Nb2S3Se (space group P-6m2), P-6m2 order with 15% unlike pairs | GFN1-xTB (tight binding) | average DOS within approximately ±0.4 eV of the Fermi level 1.027 states/eV per atom
ordered In$_{0.5}$Al$_{0.5}$Sb (space group No. 156), in the GaAlSb$_{2}$ lattice | DFT-PBE | hole conductivity effective mass (directional harmonic mean) 0.127 m0
GePt$_{2}$SiTi$_{2}$ (space group No. 31), +1% axial strain along [010] at fixed cross-section | DFT-PBEsol (remark: doubtful: the average over energy may be far from the value at the Fermi level itself, and can even change the other way) | average DOS within approximately ±0.4 eV of the Fermi level 0.447 states/eV per atom
Ge$_{2}$K$_{2}$Ni$_{2}$O$_{7}$ (space group No. 162) | DFT-r2SCAN | highest spin magnetic moment among all atomic sites 1.700 Bohr magnetons
PtSi$_{4}$Ti$_{3}$ (space group No. 6) | DFT-PBEsol | formation energy -0.7 eV per atom
PdO (space group P42/mmc), on the lattice of NiO | DFT-PBEsol | nearest-neighbor distance averaged over all atoms 1.864 angstrom | average distance from the Pd site to its 4 nearest neighbors 1.864 angstrom
AgCo$_{2}$ (space group No. 139) | MACE-MPA-0 (machine-learned potential) | mean atomic volume 13 Å³/atom
AlGa$_{2}$Sb$_{3}$ (space group No. 44) | PET-OMat-S (machine-learned potential) | mean atomic volume 30 Å³/atom
GeSi3O8 (space group C2/m), -0.5% biaxial strain in the (100) plane | revPBE+D3(BJ) | effective mass of electrons 0.45 m0
ordered WS$_{1.5}$Se$_{0.5}$, two-dimensional (2D) nanosheet, uniaxial Δa/a$_{0}$ = +1.5%, with a the shortest lattice vector | PW91 (remark: doubtful) | ionization potential 5.5 eV
Ni2Cu3Co3 (space group P-6m2) | PET-OMat-S (machine-learned potential) | formation energy 0.3 eV per atom
NbO$_{6}$PbSnZr (space group No. 44), under uniaxial strain of +3% in the [100] direction | DFT-PBEsol | average DOS within approximately ±0.2 eV of the Fermi level 0.276 states/eV per atom | E$_{strained}$ − E$_{unstrained}$ 3.524 meV per atom | applied uniaxial stress (σ > 0 for tension) 2.434 GPa
NbO$_{10}$Sb$_{2}$Ta (space group No. 6) | DFT-HSE06 | computed band gap 3.0 eV
ordered Ta$_{0.4}$Nb$_{0.6}$C (space group No. 38), in the Ta$_{2}$Nb$_{3}$N$_{5}$ lattice | DFT-PBE | average DOS within approximately ±0.2 eV of the Fermi level 0.754 states/eV per atom
GaInO$_{6}$Sc$_{2}$ (space group No. 8), Cm site ordering, fraction of unlike pairs = 29% | DFT-PBE | a-axis length 11.46 angstrom | lattice parameter b 3.217 angstrom | lattice constant c 7.084 angstrom | mass per unit volume 4.905 g cm⁻³ | nearest-neighbor distance averaged over all atoms 1.996 angstrom
AlGa$_{5}$N$_{6}$ (space group No. 146) | PET-OMat-S (machine-learned potential) | mean atomic volume 12 Å³/atom
α-O$_{4}$TeV, +4.5% axial strain along [100] at fixed cross-section | DFT-PBE (remark: doubtful) | hole conductivity effective mass (directional harmonic mean) 3.779 m0
Rb4V2O7 (space group C2/m) | DFT-r2SCAN | highest spin magnetic moment among all atomic sites 0.000 Bohr magnetons
GaIn$_{2}$N$_{4}$Sc (space group No. 156), under an applied pressure of 2.5 GPa | GW (G0W0 from PBE) | computed minimum direct band gap 1.474 eV
HfSi$_{4}$Ti$_{2}$Zr (space group No. 6) | DFT-PBEsol | average DOS within approximately ±0.2 eV of the Fermi level 0.297 states/eV per atom
YNi$_{2}$B$_{2}$C (yttrium nickel borocarbide) (space group No. 139), +2% (001) biaxial strain, out-of-plane dimension fixed | PET-OMat-S (machine-learned potential) | E$_{strained}$ − E$_{unstrained}$ 10.25 meV per atom | average in-plane stress (tensile positive) 7.221 GPa
Fe$_{2}$NiPt (space group No. 139), in the Fe$_{2}$CoNi lattice | DFT-PBEsol | average DOS within approximately ±0.2 eV of the Fermi level 0.644 states/eV per atom | mean Fermi speed 3.834 10⁵ m/s | degree of spin polarisation around E$_{F}$ -5.86 % | highest spin magnetic moment among all atomic sites 2.533 Bohr magnetons | isotropically averaged Drude plasma energy 5.750 eV | ħω_p,ab 5.908 eV
ordered HgS$_{0.5}$Se$_{0.5}$ (space group No. 115) | PET-MAD-S 1.6 (machine-learned potential) (remark: without LO-TO splitting) | highest phonon wavenumber at q = 0 (without LO–TO splitting) 217 cm⁻¹
ordered W$_{0.8}$Mo$_{0.2}$N (space group No. 187) | revPBE | computed band gap 0.0 eV
CuO (cupric oxide) (space group No. 136) | revPBE | computed band gap 0.0 eV
ThCr2Si2-type As$_{2}$BaRu$_{2}$ (space group No. 139) | PET-OMAD-S (machine-learned potential) | mean atomic volume 21 Å³/atom
2H-CuGaO2 (space group P63/mmc), +2% biaxial strain in the (0001) plane, other dimensions held | DFT-PBE | computed minimum direct band gap 1.263 eV; vs lab value: unstrained CuGaO2 (Pna21): band gap 1.47 eV (powder, diffuse reflectance absorption edge)
Ga$_{2}$LiPd (space group No. 225), +2.4% (001) biaxial strain, out-of-plane dimension fixed | AM05 | frequency of the lowest Γ-point optical mode (negative values denote imaginary frequencies) 138.9 cm⁻¹
Cl$_{5}$In$_{2}$Na$_{3}$ (space group No. 12) | DFT-PBE (remark: doubtful) | hole conductivity effective mass (directional harmonic mean) 1.526 m0
CoFeO$_{4}$, two-dimensional (2D) nanosheet, biaxial strain ε$_{∥}$ = +2% | DFT-PBEsol | average DOS within approximately ±0.2 eV of the Fermi level 0.627 states/eV per atom | degree of spin polarisation around E$_{F}$ -79.96 % | highest spin magnetic moment among all atomic sites 1.909 Bohr magnetons | E$_{strained}$ − E$_{unstrained}$ 8.231 meV per atom | mean normal membrane stress (tension positive) 2.901 N/m
CsGeI2Br (space group Pmmm), -1.6% biaxial strain in the (001) plane | DFT-PBE | computed minimum direct band gap 1.689 eV
Pb$_{2}$InNbO$_{6}$ (lead indium niobate) (space group No. 38), biaxial ε$_{∥}$ = +1%, (100) plane | mBJ | hole conductivity effective mass (directional harmonic mean) 0.901 m0